Calculated properties

Compound & Space group & Theory & Volume [Å³/atom] & experiment \\
\hline
Sb2SSeTe & R3m & LDA & 26 & - \\
CsRbPdHgI6 & I-4m2 & PET-OMat-S (machine-learned potential) & 44 & - \\
BaSrZrPbO6 & P42/mmc & GGA-PBEsol & 15 & - \\
Sc3YGaN5 & Cmcm & GGA-PBEsol & 12 & - \\
ordered Al0.75In0.25P0.5As0.25Sb0.25 & Pmm2 & GFN1-xTB (tight binding) & 23 & - \\
CoIr2Ni5Si8 & Pm & GFN1-xTB (tight binding) & 14 & - \\
ordered Ge1.5Si1.5N4 & Pm & GGA-PBEsol & 12 & - \\
B2 GaCo & Pm-3m & PET-OMat-S (machine-learned potential) & 12 & volume = 11.92 Å³/atom (diffraction) \\
NaCl-type YSe & - & PET-OMAD-S (machine-learned potential) & 23 & volume = 23.76 Å³/atom (diffraction) \\
Cd3MgZn2O6 & P31m & MACE-MPA-0 (machine-learned potential) & 15 & - \\
FeCoNi & Imm2 & EAM (force field) & 11 & - \\
rutile MgF2 & P42/mnm & GGA-PBE & 11 & volume = 10.87 Å³/atom (diffraction) \\
BaSi2 & I41/amd & GGA-PBEsol & 25 & BaSi2 (P-3m1): volume = 25.20 Å³/atom (diffraction) \\
beta-SbO2 & - & MACE-MPA-0 (machine-learned potential) & 14 & volume = 12.66 Å³/atom (diffraction) \\
ordered Hf0.5ZrTi0.5S3O & C2 & MACE-MPA-0+D3(BJ) (machine-learned potential) & 22 & - \\
Y3NbO7 & Cmcm & MACE-MPA-0+D3(BJ) (machine-learned potential) & 13 & - \\
NaCl-type HfC & - & GGA-PBE & 13 & - \\
Ga2Al2NAs2P & Pm & PET-MAD-S 1.6 (machine-learned potential) & 19 & - \\
w-BN & P63mc & GGA-PBEsol & 6 & BN (F-43m): volume = 5.91 Å³/atom (diffraction) \\
ordered In0.75Ga0.25As0.25P0.75 & Pm & PBE+D3(BJ) & 25 & - \\
TaNb2C3 & P-3m1 & PET-OMat-S (machine-learned potential) & 11 & - \\
SnSi2Ge3 & Cmc21 & r²SCAN & 23 & - \\
ordered Zn0.5Cd0.5As2 & F222 & PBE+D3(BJ) & 23 & - \\
ordered Sn0.5Ge0.5S1.5Se0.5 & C2/m & PET-OMAD-S (machine-learned potential) & 22 & - \\